Simulation summary

compound	symmetry	case	experiment	method	remark	result
Mg2Sc2O5	P63/mmc	-	-	DFT-PBEsol	-	compression modulus 147 GPa
ZrTeHI	R3m	-	-	rVV10	-	lowest optical phonon frequency at Γ (imaginary shown as negative) 86.84 cm-1
C32H22CuN8O4S4	P1	-	-	HSE06+D3(BJ)	-	theoretical band gap 1.6 eV
gallium bismuth nitride (Ga4Bi3N)	Pm-3m	-	-	DFT-PBEsol	-	lowest optical phonon frequency at Γ (imaginary shown as negative) -279.8 cm-1
HgPb2Te2Cl2	C2/m	-	-	SevenNet-l3i5 (machine-learned potential)	doubtful: it relaxed to a cell whose proportions differ from the given one's by over 8%; without LO-TO splitting	highest-frequency Γ mode without LO–TO splitting 182 cm-1
CS14	R-3m	P = 2 GPa	-	r2SCAN+rVV10	doubtful	conduction-band effective mass 0.53 m_0
magnesium cadmium mercury telluride (MgCd2Hg2Te5)	Imm2	-	-	AK13	-	conduction-band effective mass 0.15 m_0
rubidium sodium manganese oxide (RbNa2MnO4)	I-4	lattice fixed to that of RbNa2ReO4	-	LDA+U	-	maximum spin magnetic moment on a single atom 1.830 Bohr magnetons
hafnium aluminum niobium nitride (HfAlNbN3)	P-3m1	P-3m1-type order, 33% pairs of dissimilar atoms	-	LAK	-	mean density of states in a window of roughly ±0.4 eV centred on EF 0.246 states/eV per atom
RbBe4As3	P4/mmm	on the lattice of CsBe4As3	-	r2SCAN+SOC	-	conduction-band effective mass 0.39 m_0
Mg-Zr-Rh-In compound MgZrRhIn	F-43m	-	-	HSEsol	-	theoretical band gap 0.8 eV
bismuth oxide (Bi2O5)	C2/c	lattice fixed to that of Sb2O5	-	DFT-HSE06	-	theoretical Eg (direct) 0.706 eV
Pt10CdIn	Cmmm	+0.8% biaxial strain in the (001) plane	-	PET-MAD-S 1.6 (machine-learned potential)	-	strain energy per atom 1.040 meV per atom; mean biaxial stress (tension positive) 1.299 GPa
Nb-W-Ni compound Nb2W3Ni	C2	P = 8 GPa	-	DFT-HSE06	-	mean density of states in a window of roughly ±0.2 eV centred on EF 0.751 states/eV per atom
C11b NbSi2	I4/mmm	-	NbSi2 (P6222): volume = 14.60 Å³/atom (diffraction)	DFT-PBEsol	-	volume 14 Å3/atom
NbGe2	Pnma	-	-	DFT-HSE06	-	volume 17 Å3/atom